First-principles data

## SiO2 (P21/c)
r2SCAN0 results
computed largest energy gap near the Fermi level: 8.747 eV
computed HOMO-LUMO gap: 8.747 eV
lab value: SiO2 (phase not stated): band gap = 9.0 eV (300 K)

## La2TiIr4Ge3 (C222), Mn substituting for Ir (site 1 of 3), 1 in 12
HSE results
remark: doubtful: it includes the strain energy of another functional's geometry
ΔE_sub: 1.43 eV

## Mg3HfTi2N6(010) surface (No. 12), 9.2 Å thick film
HSEsol results
computed smallest direct gap: 2.262 eV

## Mg3Cd3Se5Te (No. 156), point defect As_Se (site 5 of 5), 1-in-20 replacement
MS0 results
maximum spin magnetic moment on a single atom: 0.223 μ_B

## V3Mo5N8 (No. 10)
MS-PBEl results
density of states N(E) averaged over approximately EF ± 0.4 eV: 0.361 states/eV per atom

## HfBi3 (No. 63)
PET-OMat-S (machine-learned potential) results
atomic volume: 28.6 Å^3/atom

## Pb8SSe6Te (No. 65), point defect Sb_Se (site 2 of 2), 1-in-12 replacement
AM05 results
remark: doubtful
total spin magnetic moment of the cell: 0.001 μ_B
maximum spin magnetic moment on a single atom: 0.000 μ_B

## SnAg2InBi (P3m1)
HSE results
computed electronic band gap: 0.00 eV

## tetragonal GeP (I4mm), neutral P vacancy, 32-atom cell
r2SCAN+SOC results
density of states N(E) averaged over approximately EF ± 0.4 eV: 0.245 states/eV per atom

## Pd2In3 (No. 164), point defect Ti_In (6-fold site), 1-in-18 replacement
MACE-MPA-0 (machine-learned potential) results
ΔE_sub: 0.41 eV

## LaMn7O12 (Im-3)
r2SCAN+rVV10 results
density of states N(E) averaged over approximately EF ± 0.4 eV: 0.155 states/eV per atom
DOS spin polarization near EF: 99.85 %
maximum spin magnetic moment on a single atom: 3.599 μ_B
lab value: LaMn7O12 (C2/m): ordered moment = 3.86 μB (for Mn, the largest, on the A-site manganese, at 1.5 K, by neutron diffraction, on a powder)

## Ta7Se12 (No. 12)
r2SCAN+D3(BJ) results
lattice parameter a: 5.952 angstrom
unit cell dimension b: 10.31 angstrom
length of lattice vector c: 13.10 angstrom

## Hf2Ta2Te3SSe4 (No. 8)
rev-vdW-DF2 results
formation energy from the elements: -0.90 eV per atom

## HfPtSi(010) surface (No. 11), 5.8 Å thick film
GGA-PBEsol results
WF: 4.52 eV

## GaAl4N5 (No. 87), point defect Pb_Ga, 1-in-4 replacement
HSE results
computed largest energy gap near the Fermi level: 2.120 eV
computed HOMO-LUMO gap: 0.282 eV
total spin magnetic moment of the cell: 1 μ_B
maximum spin magnetic moment on a single atom: 0.232 μ_B

## MnIrCl6 (No. 5), sheet, N = 2 layers
DFT-LDA results
WF: 6.29 eV

## MoAl5 (No. 182)
HSE results
density of states N(E) averaged over approximately EF ± 0.4 eV: 0.160 states/eV per atom

## 2H-NbTe2 (P63/mmc), sheet, 3 layers
BEEF-vdW results
cleavage energy Ecl: 0.29 J/m²

## Bi3AsSe3 (No. 11)
vdW-DF3-opt1 results
remark: doubtful: it includes the strain energy of another functional's geometry
formation energy from the elements: -0.21 eV per atom

## Ca2NbNi3As4 (C222), Pb substituting for As (site 3 of 3), 1 in 12
r2SCAN+SOC results
remark: doubtful: it includes the strain energy of another functional's geometry
ΔE_sub: 1.92 eV

## Cs2PtBi2 (Cmcm)
evGW0@PBEsol results
computed electronic band gap: 0.83 eV

## Y3NiSn5 (No. 157)
r²SCAN results
density of states N(E) averaged over approximately EF ± 0.4 eV: 0.569 states/eV per atom

## SrLa4Te5 (I4/mmm), (100) surface, 9.1 Å film
r²SCAN results
density of states N(E) averaged over approximately EF ± 0.2 eV: 0.656 states/eV per atom

## B4PAsSb2 (No. 121)
HSEsol results
computed largest energy gap near the Fermi level: 1.284 eV
computed HOMO-LUMO gap: 1.284 eV

## TiSiSb (P4/nmm), (100) surface, 5.4 Å film
vdW-DF-cx results
remark: doubtful: it includes the strain energy of another functional's geometry
surface energy σ: 1.82 J/m²

## CoCrAs2(100) surface (No. 31), 5.2 Å thick film
HSEsol results
WF: 4.65 eV

## hP16-WB3 (P63/mmc), neutral W vacancy (site 1 of 2), 48-atom cell, B-rich
mBEEF results
remark: doubtful: it includes the strain energy of another functional's geometry
formation energy: 4.76 eV

## CoWP2 (No. 194)
HSE results
remark: doubtful: it includes the strain energy of another functional's geometry
formation energy from the elements: -0.48 eV per atom

## Zr2RhNiCu2In2 (P-4m2), neutral In-on-Ni antisite, 32-atom cell
r²SCAN results
density of states N(E) averaged over approximately EF ± 0.4 eV: 0.452 states/eV per atom

## Ba2SnPbRh2Ge4 (Amm2)
WC results
computed electronic band gap: 0.00 eV

## Pt5Cu7(010) surface (No. 12), 8.1 Å thick film
GGA-PBEsol results
surface energy σ: 1.94 J/m²

## Ba2Zn3HgAl2Ge2 (No. 5)
SG4 results
density of states N(E) averaged over approximately EF ± 0.4 eV: 0.337 states/eV per atom